When a neutral Se-site vacancy (site 2 of 3) in trigonal S1 Se3 Ta1 W1 (#156) (24-atom cell, from the pure elements) is calculated with optB88-vdW, the formation energy is 2.35 eV.
We ran optB88-vdW on a neutral Se vacancy in Zn2SeTe (R3m) (28-atom cell) and found that its calculated largest Eg near the Fermi energy is 1.094 eV and its calculated HOMO-LUMO gap is 1.094 eV. Experiment gives undoped ZnSe0.5Te0.5 (alloy, F-43m) a band gap of 2.3 eV.
When cubic indium(110) (#225) (8.5 Å film) is calculated with DFT (PBE), the surface formation energy is 0.35 J m-2. In experiments on In (I4/mmm), the mean surface energy is 0.63 J/m² (generally measured just below the melting point).
We ran r2SCAN meta-GGA on a neutral Zr-on-Mo antisite in ZrMoS4 (P-6m2) (24-atom cell) (remark: doubtful: the average over energy may be far from the value at the Fermi level itself, and can even change the other way) and found that its density of states within about 0.4 eV of the Fermi energy is 0.290 states/eV per atom.
We ran r2SCAN+rVV10 on α-tin(111) (15.1 Å film, hydrogen-capped) and found that its VBM depth below vacuum is 4.64 eV.
When Ba2SrHf3O9 (Cmmm) is calculated with rSCAN, the CBM effective mass is 0.49 m_0.
When a (001) slab of high-temperature clinoenstatite (magnesium metasilicate) (#15) (9.8 Å film) is calculated with PET-OMat-S (machine-learned potential), the surface formation energy is 1.07 J m-2.
We ran HSE06@PBE on the (001) surface of α-ZnP2 (P43212) (18.4 Å film) and found that its calculated minimum direct energy gap is 2.466 eV. In experiments on bulk ZnP2 (P43212), the smallest direct gap is 2.46 eV (at an unstated temperature).